compound	symmetry	system	measured	functional	remark	result
NiNaSe2	C2/c	-	-	GGA-PBE	-	cell volume per atom 22.4 Å³ per atom
Mo5HfN6	P-31m	-	-	GGA-PBE	-	lattice constant a 5.011 Å; lattice parameter c 5.724 Å; mass per unit volume 9.903 g/cc; mean nearest-neighbor separation 2.190 Å
V4Li5O8	F-43m	-	-	PW91	not the ground state; doubtful: it includes the strain energy of another functional's geometry	E_form -2.09 eV/atom
NaYIr5Ag5	Cmm2	at 12 GPa	-	GGA-PBE	-	near-Fermi-level density of states (DOS, window half-width ≈ 0.4 eV) 0.607 states/eV per atom
ReWTe4	P-6m2	-	-	vdW-DF-cx	-	near-Fermi-level density of states (DOS, window half-width ≈ 0.2 eV) 0.582 states/eV per atom; spin polarisation of the electronic states near the Fermi level 21.87 %; highest spin magnetic moment among all atomic sites 0.438 μ_B
GaPtOsMn	F-43m	-	-	GGA-PBE	not the ground state	near-Fermi-level density of states (DOS, window half-width ≈ 0.2 eV) 0.625 states/eV per atom; average v_F 2.518 10⁵ m/s; spin polarisation of the electronic states near the Fermi level 84.26 %; highest spin magnetic moment among all atomic sites 3.406 μ_B
Zr3HfO8	Amm2	(010) biaxial strain, ε = +1.5%	-	GGA-PBEsol	-	cell volume per atom 11.2 Å³ per atom
PdPt3Ge2Si2	Pm	pressure: 2 GPa	-	r²SCAN	-	lattice constant a 5.654 Å; b-axis lattice constant 3.612 Å; lattice parameter c 6.087 Å; mass per unit volume 11.93 g/cc; mean nearest-neighbor separation 2.441 Å; shortest Si nearest-neighbour distance 2.394 Å
Al5As4Sb	I-4m2	+0.5% biaxial strain in the (001) plane	-	GGA-PBEsol	doubtful	average high-frequency dielectric constant 10.30
LiF	-	-0.8% [001] uniaxial strain	unstrained LiF (Fm-3m): highest zone-centre phonon 305.2 cm⁻¹	GGA-PBEsol	without LO-TO splitting	highest phonon wavenumber at q = 0 (without LO–TO splitting) 330 1/cm
L12 Pd3La	-	-	-	MACE-MPA-0 (machine-learned potential)	-	min. optical phonon freq. at Γ (imag. as negative) 78.44 1/cm
Mo2W2Se7Te	P3m1	(0001) biaxial strain, ε = +2%	-	PBE+D3(BJ)	doubtful	electron effective mass 0.61 m₀
Hg	P6/mmm	-1.6% [0001] uniaxial strain	-	LDA	doubtful	near-Fermi-level density of states (DOS, window half-width ≈ 0.2 eV) 0.161 states/eV per atom
Nb2BiGe2Sb	P4mm	-	-	PET-MAD-S 1.6 (machine-learned potential)	-	cell volume per atom 19.8 Å³ per atom
Sr3Nb2S7	C2/m	at 1.5 GPa	-	GGA-PBEsol	-	lattice constant a 6.701 Å; b-axis lattice constant 6.698 Å; lattice parameter c 12.51 Å; mass per unit volume 4.133 g/cc; mean nearest-neighbor separation 2.545 Å; shortest S nearest-neighbour distance 2.368 Å
delta′-NbN	P63/mmc	-	a = 2.97, c = 5.55 Å (δ'); NbN (fcc, Fm-3m): density 8.4 g/cm³ (298 K)	GGA-PBEsol	-	lattice constant a 2.958 Å; lattice parameter c 5.504 Å; mass per unit volume 8.516 g/cc; mean nearest-neighbor separation 2.193 Å; shortest N nearest-neighbour distance 2.193 Å; d_max from N to its first coordination shell 2.193 Å
InYN2	Cm	-	-	r²SCAN	-	calculated band gap 1.69 eV
CuAu-ordered GaInSb2	-	-	-	LDA	-	min. optical phonon freq. at Γ (imag. as negative) 44.06 1/cm
VMo3Te8	P-6m2	-	-	rev-vdW-DF2	-	magnetic moment per atom 0.06 μB/atom
MnSbTe3	C2/m	-	-	GGA-PBE	-	highest spin magnetic moment among all atomic sites 2.957 μ_B
beta-MnB	-	-	volume 8.58 Å³/atom (diffraction)	GGA-PBEsol	-	cell volume per atom 8.1 Å³ per atom
CdMg3F8	Cmmm	under uniaxial strain of +4.5% in the [100] direction, other dimensions fixed	-	vdW-DF	doubtful	hole effective mass m_h* harmonically averaged over directions 1.691 m₀
GaBNP	P3m1	pressure: 1 GPa	-	r²SCAN+rVV10	-	near-Fermi-level density of states (DOS, window half-width ≈ 0.2 eV) 0.136 states/eV per atom
AlGaAu2S4	I-4	pressure: 1.5 GPa	-	PET-MAD-S 1.6+D3(BJ) (machine-learned potential)	-	cell volume per atom 20.3 Å³ per atom
Mo3W2NbC6	P3m1	+4.5% [11-20] uniaxial strain	-	GGA-PBEsol	-	near-Fermi-level density of states (DOS, window half-width ≈ 0.4 eV) 0.294 states/eV per atom
rock-salt CdTe	-	-	CdTe (F-43m): volume 34.01 Å³/atom (diffraction)	GGA-PBE	-	cell volume per atom 28.7 Å³ per atom
ZnTe	F-43m	-4.5% uniaxial strain along [110]	unstrained ZnTe (F-43m): volume 28.22 Å³/atom (diffraction)	GGA-PBEsol	-	cell volume per atom 27.4 Å³ per atom
MgZnO2	Ama2	-	Mg0.5Zn0.5O (alloy): band gap 4.5 eV (film)	GGA-PBE	-	calculated band gap 1.87 eV
Ge2SbAuTe5	P3m1	(0001) biaxial strain, ε = +1%	-	LDA	-	near-Fermi-level density of states (DOS, window half-width ≈ 0.2 eV) 0.594 states/eV per atom
RuNbSr2O6	P4/mbm	-	-	RPBE	doubtful: it includes the strain energy of another functional's geometry	E_form -2.19 eV/atom
K5Cl4I	R-3m	-	-	vdW-DF-cx	-	min. optical phonon freq. at Γ (imag. as negative) 39.77 1/cm
LiMo3O4	Cmmm	at 20 GPa	-	revTPSS	-	cell volume per atom 8.9 Å³ per atom